With r2SCAN+U, we obtain for LiGe2VO6 (P21/c) a magnetic moment of 0.00 μ_B/atom.

With r2SCAN+rVV10, we obtain for (PH4)(PF3)2(PO2F2) (C2, monoclinic) a magnetic moment of 0.00 μ_B/atom.

With HSE06 hybrid DFT, we obtain for cubic perovskite cesium calcium chloride a magnetic moment of 0.00 μ_B/atom.

With r2SCAN+rVV10, we obtain for BaFe2AsTe2 (Cmcm, orthorhombic) a magnetic moment of 0.00 μ_B/atom.

With DFT (PBE), we obtain for LuSF (P2_13, cubic) a magnetic moment of 0.00 μ_B/atom.

Calculations on TaWB (Cmcm, orthorhombic) with r2SCAN meta-GGA yield a magnetic moment of 0.00 μ_B/atom.

Calculations on RbPb2Ta3O10 (Amm2, orthorhombic) with r2SCAN meta-GGA yield a magnetic moment of 0.00 μ_B/atom.

Calculations on Na2PdTe2 (Immm) with r2SCAN meta-GGA yield a magnetic moment of 0.00 μ_B/atom.

Calculations on Mg2Pt (P-3m1, trigonal) with DFT (PBE) yield a magnetic moment of 0.00 μ_B/atom.

Calculations on YbTaO4 (C2/c) with DFT (PBE) yield a magnetic moment of 0.17 μ_B/atom. As measured, YbTaO4 (M' monoclinic, P2/c) has a saturation moment per atom of 0.249 μB (powder, isothermal magnetization up to 14 T).

Calculations on Fe8N7 (R-3m, rhombohedral) with r2SCAN meta-GGA yield a magnetic moment of 0.00 μ_B/atom.

With DFT (PBE), we obtain for BaPbV2O6 (Fm-3m) a magnetic moment of 0.00 μ_B/atom.

Calculations on Cs6PdPt2 (Cmcm) with DFT (PBE) yield a magnetic moment of 0.00 μ_B/atom.

With r2SCAN meta-GGA, we obtain for Li2MgCdAs2 (P-4m2, tetragonal) a magnetic moment of 0.00 μ_B/atom.

Calculations on Ti2Ir2Al (I4/mmm, tetragonal) with r2SCAN meta-GGA yield a magnetic moment of 0.00 μ_B/atom.

With DFT (PBE), we obtain for hexagonal strontium aluminate (P6_322, hexagonal) a magnetic moment of 0.00 μ_B/atom.